PET-MAD-S 1.6 (machine-learned potential) gives α-GeTe (R3m) (uniaxial strain ε = +0.5% along [11-20]) (remark: without LO-TO splitting) an ω_max(Γ) of 148 cm⁻¹. Experimentally, unstrained GeTe (rhombohedral, R3m) has a highest zone-centre phonon of 123 cm⁻¹ (A1 mode, Raman).

EAM (force field) predicts that TiW (Cmmm) (under biaxial strain of +1.6% in the (010) plane, other dimensions fixed) (remark: without LO-TO splitting) has an ω_max(Γ) of 261 cm⁻¹.

DFT-PBE gives CsCl-type KI (remark: without LO-TO splitting) an ω_max(Γ) of 63 cm⁻¹. In the lab, KI (Fm-3m) shows a highest zone-centre phonon of 101 cm⁻¹ (film, far-infrared transmission).

rigid-ion Morse (force field) predicts that MgZn3O4 (I-42m) (+1.5% biaxial strain in the (100) plane) (remark: without LO-TO splitting) has an ω_max(Γ) of 624 cm⁻¹.